Calculated properties

We ran B3LYP on Gd1 Pt1 [Pnma, no. 62] and found that its length of lattice vector a is 7.243 Å, its unit-cell edge length b is 4.603 Å and its c is 5.686 Å. Experimentally, Gd1 Pt1 (Pnma) has a = 7.164, b = 4.458, c = 5.574 Å (diffraction, on the paper's own axes).

We ran DFT-PBE on ReO3-type ScF$_{3}$ and found that its aggregate shear modulus is 41.0 GPa, its Young's modulus of a randomly oriented polycrystal is 107 GPa, its Poisson's ratio (polycrystalline average) is 0.301, its elastic constant C$_{11}$ is 232 GPa, its elastic constant C$_{12}$ is 18.2 GPa and its elastic constant C$_{13}$ is 18.2 GPa.

When Ba6BiB3S12 [P21/c] is calculated with r²SCAN0, the enthalpy of formation is -1.71 eV atom⁻¹.

When tetragonal MgF$_{2}$ is calculated with revPBE+D3, the calculated VBM–CBM gap is 7.14 eV. Measurements on MgF2 (P42/mnm) find a band gap of 12.0 eV.

When Cu2 S4 Sn1 Tl2 [Ibam, no. 72] is calculated with DFT-PBEsol, the length of lattice vector a is 5.207 Å, the unit-cell edge length b is 11.323 Å and the c is 13.379 Å. In experiments on it, a = 5.379, b = 11.268, c = 13.413 Å (175 K, diffraction, on the paper's own axes).

We ran HSE06 with spin-orbit coupling on Na2 O7 Ti3 [P2$_{1}$/m, no. 11] (single point on the r2SCAN geometry) and found that its calculated VBM–CBM gap is 4.82 eV. Experimentally, it has an optical gap of 3.7 eV (pristine, undoped, UV-vis diffuse reflectance).

We ran DFT-PBEsol on rock salt HfC and found that its elastic constant C$_{33}$ is 540 GPa, its elastic constant C$_{44}$ is 174 GPa and its elastic constant C$_{66}$ is 174 GPa. Measurements on it find a C44 of 180 GPa.

When Ag3 Ba4 Ge20 [Pm$\bar{3}$n, no. 223] is calculated with vdW-DF-cx, the mean atomic volume is 23.5 Å³/atom. Experimentally, it has a volume of 23.59 Å³/atom (diffraction).

When Si2ON2 [Cmc21] is calculated with DFT-HSE06, the B$_{0}$ is 144 GPa.

We ran DFT-r2SCAN on bismuthinite (Bi$_{2}$S$_{3}$) [Pnma, no. 62] and found that its ε$_{∞}$ is 10.9. When Bi2S3 (Pnma) is measured, the electronic permittivity is 10.9 (orthorhombic).

When columbite CaNb$_{2}$O$_{6}$ is calculated with DFT-PBE (remark: of the electrons alone, at long wavelengths), the refractive index is 2.15 and the linear birefringence is 0.150. In experiments on it, the refractive index is 2.07 (fersmite, at 589 nm, least principal value, natural mineral, about 6 wt% rare-earth oxides and 2 wt% TiO2).

We ran r²SCAN+D4 on monoclinic Ga$_{2}$O$_{3}$ and found that its enthalpy of formation is -2.14 eV atom⁻¹. In the lab, Ga2O3 (C2/m) shows a formation enthalpy of -1089.1 kJ/mol, or -2.2576 eV/atom (β, monoclinic).

When berthierite (FeSb$_{2}$S$_{4}$) is calculated with MS2, the longitudinal velocity of sound is 4.29 km/s, the transverse speed of sound is 2.62 km/s and the Debye temperature θ$_{D}$ is 314 K. When it is measured, the Debye temperature is 247 K (orthorhombic berthierite, ceramic, calorimetric, heat capacity below 6 K).

We ran r²SCAN+rVV10 on Rh2VSn [I4/mmm] and found that its binding energy per atom relative to free atoms is 5.52 eV atom⁻¹.

When cubic GaMo$_{4}$S$_{8}$ is calculated with vdW-DF-cx, the mean atomic volume is 17.5 Å³/atom. Experiment gives GaMo4S8 (F-43m) a volume of 17.77 Å³/atom (diffraction).

We ran DFT (LDA) on VCo3 [P63/mmc] and found that its length of lattice vector a is 4.862 Å and its c is 11.849 Å. As measured, VCo3 (P63/mmc) has a = 5.032, c = 12.27 Å (diffraction).

We ran DFT-PBEsol on Ag7 P3 Pb1 S12 [P2$_{1}$/c, no. 14] and found that its mean atomic volume is 20.8 Å³/atom. As measured, it has a volume of 21.37 Å³/atom (293 K, diffraction).

When 1T-NiTe$_{2}$ [P$\bar{3}$m1, no. 164] is calculated with rev-vdW-DF2, the length of lattice vector a is 3.870 Å and the c is 5.241 Å. When NiTe2 (P-3m1) is measured, a = 3.869, c = 5.308 Å (melonite, cadmium iodide type).

When Nb1 O4 Sm1 [C2/c, no. 15] is calculated with r²SCAN+rVV10, the enthalpy of formation is -3.49 eV atom⁻¹.

We ran PBE+D3 on orthoferrite TbFeO$_{3}$ (remark: 4f moments left out) and found that its Fe spin moment is 3.51 μ_B. Experiment gives it an ordered moment of 4.8 μB (for Fe, 97 K).

When H3 O6 Rb1 Se2 [P2$_{1}$2$_{1}$2$_{1}$, no. 19] (single point on the r2SCAN geometry) is calculated with B3LYP, the calculated VBM–CBM gap is 5.99 eV. Measurements on it find an optical gap of 4.84 eV (single crystal, 293 K, optical absorption edge).

When FeB-type YNi [Pnma, no. 62] is calculated with revTPSS, the length of lattice vector a is 7.114 Å, the unit-cell edge length b is 4.053 Å and the c is 5.454 Å. As measured, it has a = 7.156, b = 4.124, c = 5.515 Å (diffraction, on the paper's own axes).

We ran MACE-MPA-0 (a learned potential that was trained on PBE), at its own relaxed structure and not DFT's on griceite (LiF) and found that its enthalpy of formation is -2.94 eV atom⁻¹. Measurements on it find a formation enthalpy of -147.45 kcal/mol (single crystal, 298.15 K).

We ran PBE0 on Hg1 S8 Sb4 [C2/c, no. 15] and found that its mean atomic volume is 26.4 Å³/atom. When it is measured, the volume is 24.64 Å³/atom (diffraction).

We ran HSE06+D3 on defect chalcopyrite ZnIn$_{2}$Te$_{4}$ and found that its calculated VBM–CBM gap is 1.83 eV. As measured, ZnIn2Te4 (I-4) has a band gap of 1.4 eV (roughly, a direct gap, at an unstated temperature, by optical absorption).

When Cl1 I1 [P2$_{1}$/c, no. 14] is calculated with DFT-HSE06 (remark: it relaxed far from the starting structure), the calculated direct gap E$_{g}$^dir is 3.15 eV.

When Ca2 Mg1 O7 Si2 [P$\bar{4}$2$_{1}$m, no. 113] is calculated with rVV10, the B$_{0}$ is 93 GPa. Experimentally, it has a bulk modulus of 93.5 GPa (powder, synchrotron X-ray diffraction).

We ran PBE+D3 on I1 S1 Sc1 [Pmmn, no. 59] and found that its mean atomic volume is 28.6 Å³/atom.

When barite-type KClO$_{4}$ is calculated with r²SCANh, the enthalpy of formation is -0.72 eV atom⁻¹. In experiments on it, the formation enthalpy is -103.8 kcal/mol (298 K).

When Ag5 S4 Sb1 [Cmc2$_{1}$, no. 36] is calculated with RPBE (remark: it relaxed far from the starting structure), the length of lattice vector a is 7.632 Å, the unit-cell edge length b is 13.173 Å and the c is 10.139 Å. Experiment gives it a = 7.873, b = 12.467, c = 8.583 Å (diffraction, on the paper's own axes).

We ran HSE06+D3 on inverse Heusler Fe$_{2}$CoGa and found that its Fe spin moment is 3.02 μ_B and its Co spin moment is 1.79 μ_B.

We ran B3LYP on B1 YSb and found that its B$_{0}$ is 59 GPa. As measured, YSb (Fm-3m) has a bulk modulus of 58 GPa (synchrotron powder X-ray diffraction under pressure).